r2SCAN meta-GGA predicts that ThMn5 [Amm2] (remark: the magnetic order is undecided) has a largest site-resolved magnetic moment of 3.65 μ_B, a volume magnetization μ0M of 0.34 T, a spin polarization ratio at the Fermi energy (absolute value) of 8 % and a FM stabilisation energy against the most favourable competing order of -218 meV per magnetic atom.
r2SCAN+D4 predicts that SbBO3 [Pna2_1, orthorhombic] has an enthalpy of formation of -2.0 eV per atom.
r2SCAN meta-GGA predicts that LiSrGaN2 [P2/m, monoclinic] has a crystal density of 4.93 g/cc and a cohesive energy of 3.86 eV per atom. As measured, LiSrGaN2 (monoclinic) has a density of 4.914 g/cm³ (173 K, calculated from X-ray cell).
r2SCAN meta-GGA gives Cs3NiO4 [I-42m] a crystal density of 4.50 g/cc and a cohesive energy of 3.37 eV per atom.
HSE06 hybrid DFT predicts that WTe2Cl4 [Cm] has a calculated electronic band gap of 1.0 eV.
r2SCAN meta-GGA gives Ag2BaGeTe4 [I222, orthorhombic] a crystal density of 5.86 g/cc, a cohesive energy of 3.21 eV per atom and a density of states at the Fermi level of 0.04 per eV per atom.
HSE06 hybrid DFT predicts that TlCu2NbS4 [P2, monoclinic] has a calculated minimum direct band gap of 2.84 eV and a bandgap calculated with spin–orbit coupling (SOC) of 2.43 eV.
r2SCAN meta-GGA gives La(CN2)Br [P2_1/m, monoclinic] a total magnetic moment per atom of 0.0 Bohr magnetons per atom.
r2SCAN meta-GGA gives LiLaAs2 [P21/m] an enthalpy of formation of -1.2 eV per atom.
spin-polarised G₀W₀@HSE06 predicts that AgCrF6 [P-1, triclinic] has an energy of the lowest unoccupied d state relative to the CBM (G0W0 on HSE06) of 0.00 eV.
r2SCAN meta-GGA gives MoRe3O8 [P1] (remark: the magnetic order is undecided) a largest site-resolved magnetic moment of 0.40 μ_B, a volume magnetization μ0M of 0.12 T and a spin polarization ratio at the Fermi energy (absolute value) of 35 %.
r2SCAN meta-GGA predicts that CuGaI2Br2 [P-4, tetragonal] has a r2SCAN-calculated ε_inf of 4.38.
r2SCAN meta-GGA gives Li3Ni2CoO6 [C2] an enthalpy of formation of -1.6 eV per atom.
G₀W₀@HSE06 predicts that BaPtCl6 [R-3] has a smallest direct quasiparticle gap from G0W0 on top of HSE06 of 4.48 eV and a minimum direct gap minus fundamental gap (G0W0 on HSE06) of 0.13 eV.
DD-r2SCANH with spin-orbit coupling gives Cs5CuAs2 [R-3m, rhombohedral] a minimum direct energy gap less the fundamental gap with the dielectric-dependent hybrid DD-r²SCANH of 0.29 eV.
r2SCANh gives antifluorite dilithium selenide [Fm-3m, cubic] a calculated minimum direct band gap of 4.64 eV, a crystal density of 2.88 g/cc and a signed distance to the hull of all other phases (positive above) of -344 meV/atom. In experiments on Li2Se (Fm-3m), the density is 2.91 g/cm³.
HSE06 hybrid DFT gives Ag3SiF7 [Cm] a total magnetic moment per atom of 0.0 Bohr magnetons per atom.
r2SCAN meta-GGA gives Co2AlSi2 [P-3m1] an average volume per atom of 12 A^3/atom.
r2SCAN meta-GGA predicts that Ra2LaPaO6 [C2/m] has an average volume per atom of 18 A^3/atom.
r2SCAN+U predicts that Cd2FeSbO6 [R3, rhombohedral] has a largest site-resolved magnetic moment of 3.99 μ_B, a volume magnetization μ0M of 0.00 T and a FM stabilisation energy against the most favourable competing order of -6 meV per magnetic atom.
DFT (PBE) predicts that Ir3Ge4Si3 [Im-3m] has an average volume per atom of 16 A^3/atom.
DFT (PBE) gives YbCuGa3 [C2/m, monoclinic] an average volume per atom of 18 A^3/atom. In experiments on it, the volume is 18.91 Å³/atom (296 K, diffraction).
r2SCAN+rVV10 predicts that W2O3Cl4 [Pnnm] has an enthalpy of formation of -1.7 eV per atom.
r2SCAN+U gives YCrGeO5 [C2/c] a crystal density of 5.20 g/cc.
r2SCAN meta-GGA predicts that Na5Rh2RuO8 [C2/m, monoclinic] has a crystal density of 5.24 g/cc, a signed distance to the hull of all other phases (positive above) of 41 meV/atom, a cohesive energy of 4.26 eV per atom and a density of states at the Fermi level of 0.20 per eV per atom.
r2SCAN meta-GGA predicts that CdCO3 [Pnma] has a crystal density of 5.30 g/cc, a signed distance to the hull of all other phases (positive above) of 90 meV/atom and a cohesive energy of 4.86 eV per atom. In experiments on CdCO3 (otavite, R-3c), the density is 5.0265 g/cm³ (X-ray).
r2SCAN+rVV10 gives IrSbSe [Pca21] an average volume per atom of 20 A^3/atom.
r2SCAN+rVV10 gives Cs2KAs [P4/nmm, tetragonal] a calculated electronic band gap of 1.4 eV.
r2SCAN meta-GGA gives Ti6WSi [Pm-3] a calculated electronic band gap of 0.0 eV.
DFT (PBE) gives BeGeN2 [I-42d, tetragonal] a total magnetic moment per atom of 0.0 Bohr magnetons per atom.
r2SCAN+rVV10 gives Li2MnCl4 [Imma, orthorhombic] a crystal density of 2.49 g/cc, a signed distance to the hull of all other phases (positive above) of 0 meV/atom and a cohesive energy of 3.64 eV per atom.
r2SCAN+U predicts that LuFeO3 orthoferrite has a crystal density of 8.45 g/cc and a signed distance to the hull of all other phases (positive above) of -11 meV/atom. As measured, LuFeO3 (Pnma) has a density of 8.46 g/cm³ (single crystal, X-ray density, X-ray diffraction).